First-principles data

## tetramanganese nitride in Pm-3m, cubic
r2SCAN results
remark: doubtful
volume: 12.7 Å³/atom
observed: volume = 11.57 Å³/atom (diffraction)

## LuBiAl2O6 in Fm-3m, cubic, P = 9 GPa
PBE results
volume: 10.1 Å³/atom

## HoCr2Fe2Si2 in Pnnm, orthorhombic
PBE results
volume: 13.7 Å³/atom

## TaVS5 in Pmm2, orthorhombic
SevenNet-l3i5 (machine-learned potential) results
remark: doubtful
volume: 20.5 Å³/atom

## hexagonal chromium disilicide
LDA results
volume: 11.4 Å³/atom
observed: volume = 12.02 Å³/atom (diffraction)

## TiCuW2 in R3m, rhombohedral
EAM (force field) results
volume: 16.5 Å³/atom

## SrCaVO4 in I4mm, tetragonal
PET-OMat-S (machine-learned potential) results
volume: 13.2 Å³/atom

## NiCoB2 in Pmn21, orthorhombic
PBE results
volume: 7.9 Å³/atom

## ordered ZnS0.25Se0.5Te0.25 in P3m1, trigonal
PBE results
volume: 24.1 Å³/atom

## Pu2C3-type yttrium sesquicarbide, (001) biaxial strain, ε = +1.5%
PBEsol results
volume: 13.8 Å³/atom

## ScTi3N4 in Pm-3m, cubic
PBE results
volume: 10.0 Å³/atom

## vanadium nitride in P63mc, hexagonal
PBE results
volume: 10.7 Å³/atom
observed: VN (Fm-3m): volume = 8.77 Å³/atom (diffraction)